When Sr4AgCuO8 [C2/m] (-3% biaxial strain in the (001) plane) is calculated with PBE, the average volume per atom is 13.7 Å^3/atom.
We ran PBE+U on BiV₂Ba₅O₁₀ [Cm, monoclinic] and found that its average volume per atom is 16.9 Å^3/atom.
When TaWSe₂Te₂ [P3m1, trigonal] is calculated with rev-vdW-DF2, the average volume per atom is 23.7 Å^3/atom.
When rock-salt NaF [Fm-3m] is calculated with LDA, the average volume per atom is 11.2 Å^3/atom. Experimentally, NaF (Fm-3m) has a volume of 12.44 Å³/atom (303 K, diffraction).